Computed values

We ran r²SCAN+rVV10 on α-RhBi4 and found that its bulk modulus is 46 GPa. When NaLi2Ti3H3F18 [P1] is calculated with DFT-r2SCAN, the bulk modulus is 13 GPa. We ran DFT-r2SCAN on Y3Cu5 [Cmcm] and found that its bulk modulus is 77 GPa. When Hf2Mn3Al [R-3m] is calculated with DFT-r2SCAN, the bulk modulus is 97 GPa. When NbBe12 [Fm-3c] is calculated with DFT-r2SCAN, the bulk modulus is 130 GPa. Experiment gives NbBe12 (D2b, I4/mmm) a bulk modulus of 177 GPa. We ran r²SCAN+U on Cd2MnO4 [Pbam] and found that its bulk modulus is 167 GPa. When Ba3Fe2B4C4AsP [Aea2] is calculated with DFT-r2SCAN, the bulk modulus is 100 GPa. We ran DFT-r2SCAN on breathing pyrochlore CuInCr4S8 and found that its bulk modulus is 92 GPa. We ran DFT-r2SCAN on Mn2HfSe4 [Cmmm] and found that its bulk modulus is 52 GPa. We ran DFT-r2SCAN on Ti7B12 [Immm] and found that its bulk modulus is 250 GPa. When Bi4Co2O9 [P1] is calculated with DFT-r2SCAN, the bulk modulus is 64 GPa. We ran r²SCAN+U on Mo2O3 [R-3c] and found that its bulk modulus is 196 GPa. When spinel Y2MgTe4 is calculated with DFT-r2SCAN, the bulk modulus is 43 GPa. When Ti2ON2 [C2/c] is calculated with DFT-r2SCAN, the bulk modulus is 244 GPa. When Ti4Fe2AlC5 [P63/mmc] is calculated with DFT-r2SCAN, the bulk modulus is 213 GPa. When Y4Rh7Ge6 [Cmmm] is calculated with DFT-r2SCAN, the bulk modulus is 141 GPa. We ran DFT-r2SCAN on Rh2O3(II)-type Al2O3 and found that its bulk modulus is 256 GPa. In the lab, Al2O3 (R-3c) shows a bulk modulus of 253.5 GPa (295 K, Voigt-Reuss-Hill average of measured elastic constants). When KSr7Ta2V6O24 [R-3m] is calculated with DFT-PBEsol, the bulk modulus is 190 GPa. We ran r²SCAN+U on CoFeO(PO4) [Pnma] and found that its bulk modulus is 152 GPa. We ran DFT-r2SCAN on Sc6V6C2NH [Ima2] and found that its bulk modulus is 85 GPa. We ran r²SCAN+U on LiCr2Re2F15 [C2/c] and found that its bulk modulus is 29 GPa. When MgSiF6 [R-3] is calculated with r²SCAN+rVV10, the bulk modulus is 39 GPa. When Cd2PCl [P-4m2] is calculated with r²SCAN+rVV10, the bulk modulus is 41 GPa. When Be2CoAl3O8 [P21/c] (spin-restricted) is calculated with r²SCAN+U, the bulk modulus is 241 GPa. We ran DFT-r2SCAN on Mn3RhN antiperovskite and found that its bulk modulus is 158 GPa. We ran DFT-r2SCAN on Nb8V3N12 [R-3m] and found that its bulk modulus is 285 GPa. We ran DFT-r2SCAN on Nb5Si3 [I4/mcm] and found that its bulk modulus is 205 GPa. When YMnNiGe2 [P4/nmm] is calculated with DFT-r2SCAN, the bulk modulus is 101 GPa. We ran DFT-PBEsol on TcFeCo2 [Cmcm] and found that its bulk modulus is 294 GPa. We ran DFT-r2SCAN on Nd2MgSnO6 [P21/c] and found that its bulk modulus is 157 GPa. When CrOsO4 [I41md] is calculated with r²SCAN+U, the bulk modulus is 236 GPa. When Ti3Mn2C [R32] is calculated with DFT-r2SCAN, the bulk modulus is 127 GPa.